Calculated properties

Task: estimate the r²SCANh result for cubic MnTlCl3.
Answer: a 5.014 Å
In the lab, it shows a = 5.02 Å (G0, cubic perovskite, 330 K).

Q: What does r²SCAN+D3 give for sulvanite VCu3S4?
A: The calculated band-gap energy is 1.21 eV.
In experiments on VCu3S4 (P-43m), the band gap is 1.3 eV (infrared absorption edge).